TiNiSn [F-43m], on the lattice of ZrNiSn | HSE06 hybrid DFT | calculated VBM–CBM gap: 0.52 eV
delta-UGd6O12 | r²SCANh | calculated VBM–CBM gap: 2.75 eV
ZrTiSe2Te2 [P3m1], at 3 GPa | rev-vdW-DF2 | calculated VBM–CBM gap: 0.00 eV
tetragonal cobalt digermanide [P4_2/mnm], biaxially strained by +2% in the (001) plane | r²SCAN+SOC | calculated VBM–CBM gap: 0.00 eV; vs experiment: unstrained CoGe2 (phase not stated): band gap = 0 eV (metallic, no gap)
triclinic Au2VTa3 [P1] | DFT (PBEsol) | calculated VBM–CBM gap: 0.00 eV
trigonal ordered Ga0.625Al0.375Te0.375Se0.625 [P3m1], external pressure of 2 GPa | HSE06+D3 | calculated VBM–CBM gap: 1.04 eV
orthorhombic Cu3BaO4 [Cmmm], uniaxial strain ∥ [001]: +2.25%, transverse dimensions constant | r2SCAN meta-GGA (remark: doubtful) | calculated VBM–CBM gap: 0.00 eV
triclinic CrOBrCl3 [P1], at the lattice parameters of MoOBrCl3 | rev-vdW-DF2 (remark: doubtful: the cells may be in different spin or electronic states, so their differences needn't come from the stated change) | calculated VBM–CBM gap: 0.00 eV
SOCl2 [P21/c] | HSE06+D3 | calculated VBM–CBM gap: 5.13 eV
orthorhombic Bi2Ru [Pnnm] | DFT-LDA | calculated VBM–CBM gap: 0.00 eV
orthorhombic Zn3NiY2 [Pmm2], at the lattice parameters of La2NiZn3 | rMS-RPBEl | calculated VBM–CBM gap: 0.00 eV
PbGe2S3 [P21/m], on the lattice of PbGe2Se3 | HSE06 hybrid DFT | calculated VBM–CBM gap: 0.84 eV
monoclinic ZnAu [P2_1/m] | DFT-LDA | calculated VBM–CBM gap: 0.00 eV; vs experiment: ZnAu (CsCl type, Pm-3m): band gap = 0 eV (a metal, no gap)
trigonal ZrSe2O6 [P-3m1], biaxially strained by +3% in the (0001) plane | HSE06+D3 (remark: doubtful: it relaxed to a cell whose proportions differ from the given one's by over 8%) | calculated VBM–CBM gap: 5.34 eV
paraelectric lithium tantalate, [0001]–[1-100] shear strain: +4.5% | evGW0@r²SCAN | calculated VBM–CBM gap: 4.86 eV; vs experiment: unstrained LiTaO3 (R3c): band gap = 4.8 eV (powder, UV-vis diffuse reflectance)
monoclinic Cd3S2Te [Cm], biaxially strained by +1.5% in the (001) plane | GW (G₀W₀@PBEsol) | calculated VBM–CBM gap: 1.06 eV
BiNbO4 [P2/c] | GW (G₀W₀@r²SCAN) | calculated VBM–CBM gap: 3.33 eV; vs experiment: BiNbO4 (Pnna): optical gap = 3.08 eV (at an unstated temperature, by diffuse reflectance, on a polycrystal)
orthorhombic TaZrN2 [Pmma] | r2SCAN meta-GGA | calculated VBM–CBM gap: 0.00 eV
In2ScAlO6 [C2/m] | optB88-vdW | calculated VBM–CBM gap: 1.74 eV
cubic NiCo3 [Pm-3m], external pressure of 8 GPa | vdW-DF-cx | calculated VBM–CBM gap: 0.00 eV
rhombohedral SnNiAu2 [R3m] | MS0 | calculated VBM–CBM gap: 0.00 eV
monoclinic Pt2CoFe3 [P2/m] | PBEsol+SOC | calculated VBM–CBM gap: 0.00 eV
cubic HfAu3NaTe4 [P-43m], biaxially strained by +1.2% in the (001) plane | HSE06 hybrid DFT | calculated VBM–CBM gap: 1.26 eV
orthorhombic CoMnGe, [100]–[001] shear strain: +3.38% | SOGGA | calculated VBM–CBM gap: 0.00 eV
orthorhombic C12H8O4S4 [C222_1], biaxially strained by +1.2% in the (001) plane | sX-LDA | calculated VBM–CBM gap: 1.98 eV
Rn [Fm-3m], started as fcc | DD-r²SCANH | calculated VBM–CBM gap: 8.28 eV
orthorhombic ordered In0.2Ga0.8P0.6Sb0.4 [Imm2], uniaxial strain ∥ [001]: +1.6%, transverse dimensions constant | HSE06 hybrid DFT | calculated VBM–CBM gap: 0.67 eV
Fe2Pt7 [Fmmm] | HSE06 hybrid DFT | calculated VBM–CBM gap: 0.00 eV
monoclinic YSeS [Cm] | HSE06 hybrid DFT | calculated VBM–CBM gap: 2.60 eV
triclinic Cu2C3S3 [P-1], external pressure of 12 GPa | SOGGA | calculated VBM–CBM gap: 0.00 eV
cubic In3MnSr [Pm-3m], -1% axial strain in the [001] direction | PBEsol+DMFT | calculated VBM–CBM gap: 0.00 eV
Ni5Co2SiGe3 [P3m1], +5.4% shear strain between [1-100] and [11-20] | PBEsol+DMFT | calculated VBM–CBM gap: 0.00 eV